Calculated properties

| formula | space group | case | functional | remark | result | lab value |
|---|---|---|---|---|---|---|
| cubic KCdF<sub>3</sub> | Pm-3m, #221 | - | PET-MAD-S 1.6 (machine-learned potential) | - | volume per atom 16.8 A^3/atom | KCdF3 (Pnma): volume = 16.13 Å³/atom (diffraction) |
| C2 Co1 N2 S2 | C2/m, #12 | - | r2SCAN+rVV10 | - | lattice parameter a 10.20 Å; b-axis length 3.585 Å; unit-cell edge length c 5.927 Å; density 2.788 g/cc; average nearest-neighbor distance ⟨d<sub>NN</sub>⟩ 1.400 Å; interaxial angle β in the conventional cell 105.8 degrees | a = 10.612, b = 3.709, c = 6.14 Å (1.5 K, neutron powder diffraction, on the paper's own axes), density = 1.955 g/cm³ |
| Fe1 Mo2 | Fmmm, #69 | - | DFT-PBE | - | average DOS within approximately ±0.2 eV of the Fermi level 0.689 states/eV per atom; ⟨v<sub>F</sub>⟩ 5.279 10⁵ m/s; spin polarisation in the vicinity of the Fermi level 9.21 %; largest on-site spin moment 2.313 μ_B | - |
| γ-CuI | F-43m | (110) surface, 18.9 Å film | optB86b-vdW+U | doubtful: it includes the strain energy of another functional's geometry | specific surface energy 0.28 J/m² | - |
| Cl1 Cs1 F1 H1 | Ima2, #46 | Se<sub>Cl</sub>, 1 in 8 | DFT (LDA) | - | net magnetic moment of the simulation cell (spin only) 1 μ_B; largest on-site spin moment 0.212 μ_B | - |
| In2SeS | P63mc | sheet, 2 layers | PBE+D3(BJ) | doubtful | IP 6.07 eV | - |
| In1 N2 Sc1 | P3m1, #156 | Ge<sub>In</sub> (site 1 of 3), 1 in 9 | PBE0 | - | calculated energy gap between occupied and unoccupied states 0.000 eV | - |
| hexagonal MnNiGe | P63/mmc | (11-20) surface, 8.2 Å film | DFT-PBE | - | WF 4.63 eV | - |